Computed values

- Ti6MnRu5 in Immm, (101)-oriented surface, no spin: r2SCAN surface formation energy 3.1 J/m^2
- PbP2S6 in R3: r2SCAN+rVV10 net spin moment 0.0 Bohr magnetons per atom
- Ba3Rh7B2 in R-3m: r2SCAN shear modulus μ 42 GPa, Young's modulus of elasticity 112 GPa
- Ti2Fe3Pt3 in Pmmm: r2SCAN largest local moment 2.81 Bohr magnetons, magnetisation μ_0M 0.60 T, absolute value of the spin polarization at E_F 86 %, energy by which FM order is favored over the best competing order 88 meV per magnetic atom
- ikunolite (Bi4S3) in R-3m: r2SCAN+rVV10 V/N 28 Å^3/atom [experimental value: volume = 27.83 Å³/atom (diffraction)]
- Mg3Nb6O11 in P-3m1: r2SCAN calculated bandgap energy 0.5 eV
- Be4Te3Se in I-42m: r2SCAN shear modulus μ 46 GPa, Young's modulus of elasticity 111 GPa
- Ba3Ni2O6 in I4/mmm: r2SCAN calculated density 6.32 g/cm³, energy relative to competing phases 94 meV atom⁻¹, cohesive energy 5.00 eV atom⁻¹, total DOS at the Fermi energy 0.35 per eV per atom
- NaMgAs in P4/nmm: the RPA on a second structure type (on r2SCAN's orbitals) ΔE_RPA (half-Heusler) 93 meV atom⁻¹
- Ca4AuGa3 in Pmm2: PBEsol shear modulus μ 21 GPa, Young's modulus of elasticity 54 GPa
- Ba3N2 in R-3c: HSE06 calculated bandgap energy 0.8 eV
- OsAsP in P2/m: r2SCAN (remark: the crystal is unstable) negative of the reaction energy for O2 uptake 5.30 eV per molecule